{"formula": "Co2CaB2", "sg": "No. 70", "xc": "r²SCAN, from the optical spectrum", "free-carrier plasma frequency ω_p [eV]": 2.08}
{"formula": "PtLu5Te4", "sg": "No. 166", "xc": "r²SCAN+rVV10, from the optical spectrum", "free-carrier plasma frequency ω_p [eV]": 2.81}
{"formula": "ZrScSi4", "sg": "No. 38", "xc": "r²SCAN, from the optical spectrum", "free-carrier plasma frequency ω_p [eV]": 4.18}
{"formula": "SnHgSr", "sg": "No. 186", "xc": "r²SCAN, from the optical spectrum", "free-carrier plasma frequency ω_p [eV]": 1.50}
{"formula": "In9HgNi2", "sg": "No. 191", "xc": "r²SCAN, from the optical spectrum", "free-carrier plasma frequency ω_p [eV]": 3.78}
{"formula": "Zn3NiY4", "sg": "No. 229", "xc": "r²SCAN, from the optical spectrum", "free-carrier plasma frequency ω_p [eV]": 3.58}
{"formula": "Mg2PdHg", "sg": "Fm-3m", "xc": "r²SCAN, from the optical spectrum", "free-carrier plasma frequency ω_p [eV]": 7.94}
{"formula": "HgCa2N", "sg": "No. 166", "xc": "r²SCAN+rVV10, from the optical spectrum", "free-carrier plasma frequency ω_p [eV]": 4.17}
{"formula": "Li6Al2Sn", "sg": "P-3m1", "xc": "r²SCAN, from the optical spectrum", "free-carrier plasma frequency ω_p [eV]": 3.87}
{"formula": "Y2PCl2", "sg": "No. 166", "xc": "r²SCAN+rVV10, from the optical spectrum", "free-carrier plasma frequency ω_p [eV]": 3.53}
{"formula": "δ-niobium nitride", "xc": "r²SCAN, from the optical spectrum", "free-carrier plasma frequency ω_p [eV]": 10.01, "expt.": "NbN (Fm-3m): plasma energy 8.89 eV (film, Drude-Lorentz fit to a published dielectric function)"}
{"formula": "Pd3Na8As", "sg": "No. 160", "xc": "r²SCAN, from the optical spectrum", "free-carrier plasma frequency ω_p [eV]": 2.63}
{"formula": "AlHgLi2", "sg": "No. 123", "case": "wavelength: 350, thickness: 10", "xc": "PBEsol, from the optical spectrum", "free-carrier plasma frequency ω_p [eV]": 7.90}
{"formula": "MgCa", "sg": "No. 221", "xc": "r²SCAN, from the optical spectrum", "free-carrier plasma frequency ω_p [eV]": 5.96}
{"formula": "Pt2KP2", "sg": "No. 139", "xc": "r²SCAN, from the optical spectrum", "free-carrier plasma frequency ω_p [eV]": 5.37}
{"formula": "GaPd2Li5", "sg": "No. 115", "case": "wavelength: 633, thickness: 10", "xc": "PBEsol, from the optical spectrum", "free-carrier plasma frequency ω_p [eV]": 5.24}